Simulation summary

With PET-OMat-S (machine-learned potential), we obtain for Ba4Ni (Fdd2, #43) (remark: without LO-TO splitting) a highest Γ-point phonon frequency of 108 cm-1.

Calculations on ZrTeHI (R3m, #160) with r2SCAN+rVV10+SOC yield an average volume per atom of 23.0 A^3/atom.

Calculations on MgBi2O6 (P-31m, #162) with HSE06 hybrid DFT yield an average volume per atom of 12.8 A^3/atom.

With DFT (PBEsol), we obtain for Au2CdGeS4 (Pmn21, #31) an average electron effective mass of 0.43 m_0.

In experiments on unstrained AgGaSe2 (chalcopyrite, I-42d), the refractive index is 2.57. Calculations on chalcopyrite AgGaSe2 (I-42d, #122) (+3.38% shear strain between [001] and [110]) with DFT-LDA yield an onset of the high-absorption region (α ≥ 10/μm) of 1.711 eV, a R(589 nm) of 35.72 %, a refractive index at a wavelength of 589 nm of 3.562, an Im(ñ) at 589 nm of 1.163, a refractive index at a wavelength of 193 nm of 1.852 and an Im(ñ) at 193 nm of 2.141.

With r2SCAN meta-GGA, we obtain for TiMo2TaSi4 (Pmm2) (remark: doubtful) a DOS near EF (about ±0.2 eV) of 0.403 states/eV per atom.

Calculations on SnGe2SiSe8 (P-4, #81) (+1% biaxial strain in the (100) plane) with MACE-MPA-0 (machine-learned potential) yield an average volume per atom of 30.1 A^3/atom.

Calculations on Zr2Pd2InBi (I-42d) with r2SCAN meta-GGA yield a stiffness matrix element C13 of 87.57 GPa, a stiffness matrix element C33 of 175.1 GPa, a stiffness matrix element C44 of 58.40 GPa, a Voigt-Reuss-Hill Poisson ratio ν_VRH of 0.306, an aggregate compressional wave velocity VP of 4.574 km s⁻¹ and an aggregate shear-wave velocity VS of 2.419 km s⁻¹.

Calculations on Pt2NiAgCo8 (P2/m) (+2% uniaxial strain along [010]) with HISS yield a calculated band gap of 0.00 eV.

Calculations on SbOBr (P4/nmm, #129) (+1.5% biaxial strain in the (001) plane) with r2SCAN+D3(BJ) yield an average volume per atom of 19.9 A^3/atom.

When unstrained Co0.75Mn0.25 (alloy, Fm-3m) is measured, the saturation moment per atom is 0.5 μB (magnetisation). Calculations on Co3Mn (P-6m2, #187) (on the lattice of Co3Pt) with r2SCAN+rVV10 yield a magnetization M of 2.24 μB/atom.

Calculations on CaLa2O4 (Fd-3m, #227) (on the lattice of CaLu2O4) with DFT (PBEsol) yield a calculated band gap of 3.43 eV.

With SevenNet-l3i5 (machine-learned potential), we obtain for Ba4N4ClF (C2, #5) an average volume per atom of 24.0 A^3/atom.

Calculations on TaHfW4 (C2/m, #12) (on the lattice of TaNbW4) with N12 yield a DOS near EF (about ±0.2 eV) of 0.608 states/eV per atom.

With HSE12, we obtain for Mn2CoGe (P4/mmm) (+1.5% biaxial strain in the (001) plane) (remark: doubtful: it relaxed to a cell whose proportions differ from the given one's by over 8%) a DOS near EF (about ±0.2 eV) of 0.202 states/eV per atom, a degree of spin polarisation around EF of 15.42 %, a maximum atom-resolved spin moment of 4.350 μB, a strain-induced change in total energy of 3.326 meV atom⁻¹ and a direction-averaged in-plane stress σip (positive for tension) of 2.340 GPa.

With OFR2, we obtain for Mg2Hg2ZnTe5 (I-4m2, #119) (+2% biaxial strain in the (001) plane) an average volume per atom of 32.9 A^3/atom.

Calculations on TiSi2O6 (C2, #5) (+3.6% shear strain between [001] and [010]) with HSE06 hybrid DFT yield a calculated band gap of 6.10 eV.

Calculations on TiMnCoSn (F-43m) with DFT (PBEsol) yield a formation energy per atom of -0.31 eV atom⁻¹.

With HSE06 hybrid DFT, we obtain for Mg4ZnTe5 (R3m, #160) a calculated minimum direct band gap of 2.583 eV.

Calculations on InAlPAs (P3m1) with SevenNet-l3i5 (machine-learned potential) yield a formation energy per atom of -0.38 eV atom⁻¹.

Calculations on YLuSi2O7 (C2, #5) (on the lattice of YLuGe2O7) with mBJ yield an average electron effective mass of 2.30 m_0.

With DFT-LDA, we obtain for Ca2CdZnO2S2 (P3m1, #156) an average volume per atom of 17.5 A^3/atom.

With HISS+SOC, we obtain for GaAsS4 (I-4, #82) a stiffness matrix element C33 of 45.91 GPa, a stiffness matrix element C44 of 26.22 GPa, a Voigt-Reuss-Hill Poisson ratio ν_VRH of 0.217, an aggregate compressional wave velocity VP of 3.750 km s⁻¹, an aggregate shear-wave velocity VS of 2.254 km s⁻¹ and an elastic-constant Debye temperature TD of 257.2 K.

With DFT (PBEsol), we obtain for SrSnTeO6 (P312, #149) a static dielectric constant ε0 of 9.3.

With r2SCAN meta-GGA, we obtain for reidite (ZrSiO4) (remark: doubtful) an average electron effective mass of 3.80 m_0.

Calculations on Ba2CdN2 (I4/mmm, #139) (+1% uniaxial strain along [110]) with DFT (PBEsol) (remark: doubtful: the gap is so narrow that the bands may be inverted) yield a hole effective mass mh* harmonically averaged over directions of 0.666 m_0.

Calculations on TiFe2In (P4/mmm, #123) with SevenNet-0 (machine-learned potential) (remark: doubtful: it relaxed to a cell whose proportions differ from the given one's by over 8%) yield a formation energy per atom of -0.11 eV atom⁻¹.

Calculations on CdZn4O5 (Immm) with SevenNet-l3i5 (machine-learned potential) yield an average volume per atom of 10.9 A^3/atom.

Calculations on Sc4Sb2PSe (P4/mmm) (on the lattice of Sc4As2PSe) with r2SCAN meta-GGA yield a DOS near EF (about ±0.2 eV) of 0.232 states/eV per atom, a VRH shear modulus G of 65.40 GPa, an isotropic Young's modulus in the Voigt–Reuss–Hill (VRH) scheme of 167.7 GPa, a stiffness matrix element C11 of 299.8 GPa, a stiffness matrix element C12 of 40.93 GPa and a stiffness matrix element C13 of 42.35 GPa.

Calculations on Pt2Ni2GeSi (P4mm, #99) with PBEsol+SOC yield a DOS near EF (about ±0.2 eV) of 0.132 states/eV per atom.

With PET-OMat-S (machine-learned potential), we obtain for CaRuPb2O6 (R-3) (+4.5% uniaxial strain along [1-100], other dimensions held) a strain-induced change in total energy of 11.02 meV atom⁻¹ and a uniaxial stress σ (positive in tension) of 5.053 GPa.

Calculations on Nb4Pb3 (I4/mmm) with DFT (PBEsol) yield a calculated band gap of 0.00 eV.